Computed values

monoclinic FeGaF₅ (iron gallium fluoride) in C2/m was studied in r2SCAN+U, where its ΔE<sub>f</sub> equals -2.73 eV atom⁻¹.

Within r2SCAN, SrCa<sub>2</sub> in Immm is found to have a √⟨v_F²⟩ of 4.48 10⁵ m/s, an ω<sub>p</sub> (E ∥ a) of 3.56 eV, an unscreened plasma frequency along b of 3.58 eV and a c-axis plasma frequency of 3.87 eV.

demicheleite-(I) (BiSI) in Pnma (temperature: 900, bands: hse06, carriers: electrons, doping: 19) was studied in r2SCAN's bands fitted to HSE06's (with spin-orbit coupling), where its electronic band gap used (HSE06 hybrid functional, spin-orbit effects included) equals 1.67 eV.

The (01-12) surface of Zn<sub>3</sub>Al<sub>3</sub>N<sub>5</sub> in R3m was studied in r2SCAN (remark: may be polar), where its E<sub>surf</sub> equals 1.86 J/m².

HfZr3O6S2 in Pcca was studied in r2SCAN, where its volume per atom equals 12.4 Å³/atom.

Within r2SCAN, the (210) surface of NaCl-type SnSe is found to have an E<sub>vac</sub> − E<sub>VBM</sub> of 4.72 eV. As measured, SnSe (orthorhombic (GeS-type, Pnma)) has an ionisation energy of 4.92 eV ((100) face, XPS secondary cut-off).

Within PBEsol, the (112) surface of LiCaZn<sub>3</sub>Al<sub>4</sub> in P4/mmm is found to have an E<sub>surf</sub> of 0.88 J/m².

Within r2SCAN, LiIr<sub>3</sub>O<sub>8</sub> in Cmmm is found to have a compression modulus of 199 GPa.

Within r2SCAN, L12 Cu<sub>3</sub>Al is found to have a volume per atom of 12.1 Å³/atom.

Within r2SCAN+rVV10, Ge<sub>3</sub>SbTe<sub>2</sub> in P-3m1 is found to have a calculated energy gap of 0.00 eV.

Within r2SCAN+rVV10, PtAuTe<sub>4</sub> in P-3m1 (no spin) is found to have a ΔE<sub>f</sub> of -0.23 eV atom⁻¹.

Within HSE06, on the structure from r2SCAN, of the electrons alone, at long wavelengths, ZrTi<sub>4</sub>Sn<sub>3</sub>O<sub>16</sub> in Pc is found to have a HSE06-calculated refractive-index anisotropy Δn of 0.047 and a HSE06 refractive index of 2.172.